crystal  symmetry  case  functional  remark  result  experiment
SrZn2  I41/amd  -  r²SCAN+SOC  -  DOS near E_F (about ±0.2 eV) 0.703 states/eV per atom  -
CdIr2Sn2  P-3m1  +3% biaxial strain in the (0001) plane, other dimensions held  PBEsol+SOC  -  DOS near E_F (about ±0.2 eV) 0.550 states/eV per atom  -
orthorhombic C1 N1 Ta1 Ti1  Pmm2  -  LDA  -  DOS near E_F (about ±0.2 eV) 0.789 states/eV per atom; ⟨v_F⟩ 2.697 10⁵ m/s  -
tetragonal Al1 Cu1 Hg2 Se4  I-42m  -  LDA  -  lowest zone-center optical phonon frequency (negative if imaginary) 28.62 cm-1  -
CaLaPt4  C2/m  -  r2SCAN  -  V/N 22.3 A^3/atom  -
theta-manganese mononitride  -  (001) biaxial strain, ε_∥ = +2.4%, ε_⊥ = 0  r2SCAN  -  computed E_g 0.00 eV  -
tetragonal Bi1 Ca4 I1 Se2  I4/mmm  -  PBEsol  without LO-TO splitting  highest Γ-point phonon frequency 211 cm-1  -
orthorhombic Cl1 I2 Rb3  Immm  -  MACE-MPA-0 (machine-learned potential)  -  V/N 46.4 A^3/atom  -
clausthalite (lead selenide)  -  -  PBEsol  -  V/N 28.5 A^3/atom  volume = 28.45 Å³/atom (120 K, diffraction)
tetragonal Bi1 Br1 Ca4 Te2  I4/mmm  -  GAM  -  enthalpy of formation -1.09 eV atom⁻¹  -
AgBO2  C2/m  -  r²SCAN+rVV10  -  lowest zone-center optical phonon frequency (negative if imaginary) 93.39 cm-1  -
CrFePt2  I-4m2  -  HSE06  -  lowest zone-center optical phonon frequency (negative if imaginary) 124.2 cm-1  -